| Formula | Symmetry | Case | Functional | Remark | Result | expt. |
|---|---|---|---|---|---|---|
| NaLi2LaP2 | P-3m1 | Pd substituting for Li, 1 in 18 | DFT-r2SCAN | - | lattice constant a 4.316 Å; lattice constant c 7.136 Å; change in volume per atom -0.061 % | - |
| LaPdGaAl | R3m, #160 | Cd-for-Ga substitution, site fraction 1/8 | DFT-r2SCAN | - | lattice constant a 4.289 Å; lattice constant c 16.55 Å; mean distance from the doped site to its 6 nearest neighbours 2.798 Å; change in volume per atom 1.017 % | - |
| Cs2P2MnSe6 | P2_1/c, #14 | As-for-Se substitution (site 2 of 3), 4.17% As doping | DFT-r2SCAN | - | lattice constant a 6.463 Å; lattice constant b 13.20 Å; lattice constant c 10.06 Å; mean distance from the doped site to its nearest neighbour 2.199 Å; change in volume per atom -0.210 % | - |
| Mg3Gd | Fm-3m, #225 | Y-for-Gd substitution, site fraction 1/8 | DFT-PBEsol | not the ground state | lattice constant a 7.277 Å; mean distance from the doped site to its 8 nearest neighbours 3.147 Å; change in volume per atom -0.118 % | - |
| Cd3ZnSTe3 | Amm2, #38 | - | DFT-r2SCAN | - | lattice constant a 4.409 Å; lattice constant b 8.949 Å; lattice constant c 12.54 Å | - |
| AgAlO2 | P63/mmc | Pb substituting for Ag, 1 in 8 | DFT-r2SCAN | - | lattice constant a 2.885 Å; lattice constant c 12.45 Å; mean distance from the doped site to its 2 nearest neighbours 2.301 Å; change in volume per atom 1.909 % | - |
| MgS2O7 | P-1 | Te substituting for S (4-fold site), 1 in 8 | DFT-HSE06 | - | lattice constant a 5.012 Å; lattice constant b 7.021 Å; lattice constant c 8.482 Å; mean distance from the doped site to its 4 nearest neighbours 1.811 Å; change in volume per atom 4.189 % | - |
| In7Sn5 | Pmm2 | Zn substituting for Sn (next to 6 In and 6 Sn), 1 in 15 | DFT-PBEsol | doubtful: the k-mesh, or the interpolation on it, may be too coarse | lattice constant a 3.327 Å; lattice constant b 10.17 Å; lattice constant c 9.140 Å | - |
| Sr2Au4InSn3 | P-4m2, #115 | - | DFT-r2SCAN | - | lattice constant a 4.693 Å; lattice constant c 11.34 Å | - |
| TiMo2Se6 | P3m1, #156 | - | r2SCAN+rVV10 | - | lattice constant a 3.363 Å; lattice constant c 19.34 Å | - |
| Mg2ScCu9 | C2/m, #12 | - | DFT-r2SCAN | - | lattice constant a 8.480 Å; lattice constant b 4.896 Å; lattice constant c 8.471 Å | - |
| FeCo5 | P-62m, #189 | Cu-for-Fe substitution, site fraction 1/6 | DFT-r2SCAN | - | lattice constant a 4.288 Å; lattice constant c 4.072 Å; mean distance from the doped site to its 12 nearest neighbours 2.468 Å; change in volume per atom 0.141 % | - |
| Hg2Zn4S3Se3 | P1 | - | DFT-r2SCAN | - | lattice constant a 3.991 Å; lattice constant b 6.611 Å; lattice constant c 10.68 Å | - |
| ScMnCo2C | P2/m, #10 | Ga-for-Co substitution, site fraction 1/12 | DFT-PBEsol | - | lattice constant a 3.828 Å; lattice constant b 3.779 Å; lattice constant c 3.816 Å; mean distance from the doped site to its 2 nearest neighbours 2.060 Å; change in volume per atom 1.318 % | - |
| Sc2ZnAl2 | P4/mbm, #127 | Sn-for-Al substitution, site fraction 1/16 | DFT-r2SCAN | - | lattice constant a 6.596 Å; lattice constant c 4.413 Å; mean distance from the doped site to its 9 nearest neighbours 2.884 Å; change in volume per atom 0.899 % | - |
| GdTe3 | Cmcm, #63 | - | rVV10 | - | lattice constant a 4.400 Å; lattice constant b 26.19 Å; lattice constant c 4.394 Å; density 7.084 g/cm³; mean distance to the nearest neighbour 3.175 Å; mean spacing of the layers 13.10 Å | a = 4.316, b = 25.6, c = 4.325 Å (295 K, X-ray diffraction, on the paper's own axes) |
| BaTiO3 | C222_1, #20 | Li-for-Ti substitution (site 1 of 2), site fraction 1/6 | DFT-PBEsol | - | lattice constant a 5.711 Å; lattice constant b 9.881 Å; lattice constant c 14.08 Å; mean distance from the doped site to its 6 nearest neighbours 2.100 Å; change in volume per atom 1.667 % | - |
| Ca2GaAl2 | C2/m, #12 | Sn-for-Ga substitution, site fraction 1/6 | DFT-r2SCAN | - | lattice constant a 10.96 Å; lattice constant b 4.504 Å; lattice constant c 11.14 Å; mean distance from the doped site to its 4 nearest neighbours 2.807 Å; change in volume per atom 1.392 % | - |
| CaV2O6 | C2/m, #12 | Re-for-vanadium substitution, 25% Re doping | DFT-r2SCAN | - | lattice constant a 10.29 Å; lattice constant b 3.718 Å; lattice constant c 7.097 Å; mean distance from the doped site to its 5 nearest neighbours 1.859 Å; change in volume per atom 3.255 % | - |
| PbN2S2 | P2_12_12_1, #19 | Se-for-S substitution (1-fold site), site fraction 1/16 | r2SCAN+rVV10 | - | lattice constant a 4.143 Å; lattice constant b 7.489 Å; lattice constant c 12.72 Å; mean distance from the doped site to its nearest neighbour 1.875 Å; change in volume per atom 1.006 % | - |
| Sr2RhCuO6 | - | thin film exposing the (100) face, ~10 Å thick | DFT-PBEsol | - | lattice constant a 5.236 Å; lattice constant b 8.659 Å; mean distance to the nearest neighbour 1.997 Å; height between the outermost atoms 9.880 Å | - |
| Li2CrO2F | P-3m1, #164 | Co-for-Li substitution, site fraction 1/8 | DFT-r2SCAN | not the ground state | lattice constant a 2.920 Å; lattice constant c 7.077 Å; mean distance from the doped site to its 6 nearest neighbours 2.127 Å; change in volume per atom 1.540 % | - |
| Ru4IrNi2 | P3m1 | Pt substituting for Ru (site 5 of 8), 4.17% Pt | DFT-r2SCAN | - | lattice constant a 2.684 Å; lattice constant c 29.02 Å; mean distance from the doped site to its 12 nearest neighbours 2.684 Å; change in volume per atom 0.329 % | - |
| Hf3ZrSb2As2 | P3m1, #156 | - | DFT-r2SCAN | - | lattice constant a 3.913 Å; lattice constant c 13.18 Å | - |